First-principles data

Compound & Symmetry & Case & Theory & Remark & Result & experiment \\
\hline
beta-O3Te & - & Li_{Te} defect, substitution level 1/8 & HSE06 & doubtful & theoretical largest gap near EF 1.087 eV & undoped O3Te (VF3-type rhombohedral (phase I, beta-O3Te), R-3c): band gap 3.25 eV (powder) \\
HgTe2Zn & #31 & - & PBE0+SOC & - & theoretical largest gap near EF 1.189 eV; theoretical energy separation between the highest filled and lowest empty states 1.189 eV & - \\
γ-InSe & #160 & B_{Se} defect (site 1 of 2), substitution level 1/14 & rVV10 & - & theoretical largest gap near EF 0.293 eV; theoretical energy separation between the highest filled and lowest empty states 0.000 eV & undoped InSe (γ, R3m): band gap 1.26 eV (single crystal, 300 K, direct) \\
O2Si & #14 & - & r2SCAN0 & - & theoretical largest gap near EF 8.747 eV; theoretical energy separation between the highest filled and lowest empty states 8.747 eV & O2Si (phase not stated): band gap 9.1 eV (298 K) \\
HfPtS8Sn2 & #156 & Sn_{S}^0 defect (site 7 of 8), 36 atoms/cell & HSE06 & doubtful & theoretical largest gap near EF 0.406 eV & - \\
Hf2Se6Ti & - & vanadium-on-titanium substitution in a sheet, substitution level 1/4 & r2SCAN & doubtful: the moment doesn't fit the electron count, so bands are partly filled on this k-mesh & theoretical largest gap near EF 0.398 eV; theoretical energy separation between the highest filled and lowest empty states 0.016 eV & - \\
AsHSr & #160 & O_{i}^0 defect, 48 atoms/cell & HSE06 & - & theoretical largest gap near EF 1.409 eV; theoretical energy separation between the highest filled and lowest empty states 1.409 eV & - \\
Cd5Zn3S8 & P3m1 & In substituting for Cd (site 2 of 5), 1 in 15 & HSE06 & - & theoretical largest gap near EF 1.792 eV; theoretical energy separation between the highest filled and lowest empty states 0.000 eV & - \\
rhombohedral Ge4Sb2Te7 & - & V_{Ge}^0 defect (site 2 of 2), 52 atoms/cell & HSE06 & - & theoretical largest gap near EF 0.568 eV; theoretical energy separation between the highest filled and lowest empty states 0.000 eV & - \\
AlAs2Ga3P2 & #42 & V_{As}^0 defect, 32 atoms/cell & HSE06 & - & theoretical largest gap near EF 0.570 eV; theoretical energy separation between the highest filled and lowest empty states 0.159 eV; cell spin magnetic moment 1 μB; maximum local spin moment 0.106 μB & - \\
Ge2SiSn & #21 & - & HSE06 & - & theoretical largest gap near EF 0.882 eV; theoretical energy separation between the highest filled and lowest empty states 0.882 eV & - \\
VNbW2O10 & P4mm & neutral O vacancy (next to 1 V and 1 W), 28-atom cell & HISS & doubtful & theoretical largest gap near EF 1.371 eV & - \\